How well do first-principles methods describe BaGa2Sb2 (Pnma)?

Density: calculated: r2SCAN+rVV10 5.94 g/cm³ | measured: 5.95 g/cm³ (orthorhombic, calculated from X-ray cell)
Volume: calculated: r2SCAN+rVV10 29.08 Å³/atom | measured: 29.04 Å³/atom (293 K, diffraction)
Band gap: calculated: HSE06 0.43 eV; r2SCAN+rVV10 0.24 eV | measured: 0.35 eV (orthorhombic, approximate)